orthorhombic Mo3Al2GaSb3 (#42) was studied in r2SCAN+SOC, where its average volume per atom equals 17.1 Å³ per atom.

SbF3 (Cmcm) was studied in PET-OMat-S+D3(BJ) (machine-learned potential), where its average volume per atom equals 14.3 Å³ per atom. When SbF3 (Ama2) is measured, the volume is 16.76 Å³/atom (diffraction).

Within MACE-MPA-0 (machine-learned potential), TaRhCo (P63/mmc) (+1.5% biaxial strain in the (0001) plane) is found to have an average volume per atom of 14.2 Å³ per atom.

orthorhombic WZrTi2N4 (#25) was studied in r²SCAN, where its average volume per atom equals 10.2 Å³ per atom.